Lu4PAsBiSb (P2/m) by DFT-r2SCAN -> mean distance from the Lu site to its 6 nearest neighbours 2.933 Å
ordered BaZr0.5Ti0.5N2 (P4mm), (001) plane strained biaxially by -1.2% by DFT-r2SCAN (remark: without LO-TO splitting) -> highest zone-center phonon 773 cm-1
Ba2TlTaO6 (Fm-3m), +1.6% uniaxial strain along [001] by PET-OMat-S (machine-learned potential) -> energy relative to the unstrained cell 1.762 meV/atom, uniaxial stress, positive in tension 2.212 GPa
Nb2CuS5O (P1), uniaxial [010] strain of +4.5% by DFT-HSE06 -> calculated band gap 0.00 eV
BiRbTe2 (R-3m) by DFT-PBEsol (remark: without LO-TO splitting) -> highest zone-center phonon 129 cm-1
indium monoselenide (InSe) (C2/m), uniaxial [001] strain of -1.5% by vdW-DF2 (remark: without LO-TO splitting) -> highest zone-center phonon 189 cm-1 [measured: unstrained InSe (γ (3R), R3m): highest zone-centre phonon 225 cm⁻¹ (single crystal, A1 nonpolar mode, Raman scattering)]
Mg3ZrIr4 (Im-3m) by DFT-PBEsol -> volume 15.3 Å³/atom
ZrAg2Cl6 (R-3) by r²SCAN+D3(BJ) -> lattice constant a 6.587 Å, lattice constant c 17.49 Å, density 3.939 g/cm³, mean distance to the nearest neighbour 2.502 Å, shortest distance from Zr to its first shell of neighbours 2.475 Å, longest distance from Zr to its first shell of neighbours 2.475 Å
Sn2Ge4Si3C3 (Cm) by DFT-r2SCAN -> mean distance from Ge to its nearest neighbour 2.069 Å, mean distance from Sn to its nearest neighbour 2.286 Å
Cd2SnGeAs4 (I-42m) by r²SCAN+SOC (remark: doubtful: it includes the strain energy of another functional's geometry) -> formation energy -0.14 eV/atom
Ga6As5N (P31m) by DFT-r2SCAN -> volume 20.4 Å³/atom
WAlInO6 (P-31c), +3% biaxial strain in (0001), no Poisson relaxation by DFT-PBEsol (remark: without LO-TO splitting) -> highest zone-center phonon 764 cm-1
ordered Sc0.25Al0.75N (P3m1), (0001) plane strained biaxially by +0.5% by r²SCAN+rVV10 -> calculated band gap 3.38 eV
Be2Br3Cl (P1) by HSE06+D3 -> highest zone-centre vibration of the computed cell 640.8 cm⁻¹
ordered Ga0.2Al0.8As (Imm2) by r²SCAN+D4 -> hole mass (harmonic mean over directions) 0.243 m_e
barium trisulfide (BaS3) (P-421m), (001) plane strained biaxially by +0.5% by DFT (LDA) -> calculated smallest direct gap 1.228 eV [measured: BaS3 (P-421m): optical gap 2.6 eV (give or take 0.1, at room temperature, from a Tauc plot of transmittance, on a polycrystalline film)]
CsSiS3 (P-1) by optB88-vdW -> volume 28.2 Å³/atom
Sn2Rh (I4/mcm) by MS-B86bl -> volume 19.6 Å³/atom [measured: volume 19.25 Å³/atom (diffraction)]
SnMgSb2 (I-42d) by DFT-PBEsol -> bulk modulus 39 GPa
CsBiS2 (R3m) by DFT-PBEsol -> elastic constant C13 26.02 GPa, elastic constant C33 76.42 GPa, elastic constant C44 21.30 GPa, Poisson's ratio (Hill average) 0.280, longitudinal speed of sound in a polycrystal 3.462 km/s, transverse speed of sound in a polycrystal 1.915 km/s
ordered GaP0.5As0.25Sb0.25 (P-42m) by PET-OMAD-S (machine-learned potential) -> elastic constant C44 49.66 GPa, Poisson's ratio (Hill average) 0.255, Vickers hardness (empirical estimate) 5.841 GPa, longitudinal speed of sound in a polycrystal 4.889 km/s, transverse speed of sound in a polycrystal 2.804 km/s, elastic Debye temperature 327.6 K
Ti2Au3 (C2/m) by HSEsol -> calculated band gap 0.00 eV
CsRbK2S2 (P4mm) by DFT-PBEsol -> elastic constant C13 14.82 GPa, elastic constant C33 34.59 GPa, elastic constant C44 4.56 GPa, Poisson's ratio (Hill average) 0.333, longitudinal speed of sound in a polycrystal 3.041 km/s, transverse speed of sound in a polycrystal 1.521 km/s
PtIrNb6 (Pm-3) by SCAN+rVV10 -> volume 16.8 Å³/atom